crystal & symmetry & case & observed & functional & result \\
\hline
La2O3 & Pbcn & - & La2O3 (C-form, Ia-3): optical gap 5.6 eV (film, onset of strong absorption, UV absorption edge) & HSE06 & theoretical smallest direct gap 5.423 eV \\
Hf3Si2 & P4/mbm & -3% biaxial strain in the (110) plane & - & HSE03 & theoretical band gap 0.00 eV \\
Cu3N & Pm-3m & - & volume 13.87 Å³/atom (diffraction) & LDA & volume 13.0 Å³ per atom \\
As$_2$BeP$_2$Pb$_2$Zn & P1 & - & - & HSE06 & density 6.181 g/cm³; mean distance to the nearest neighbour 2.344 Å; lattice constant a 5.707 Å; lattice constant b 5.709 Å; lattice constant c 7.035 Å; mean distance from the Pb site to its 4 nearest neighbours 2.654 Å \\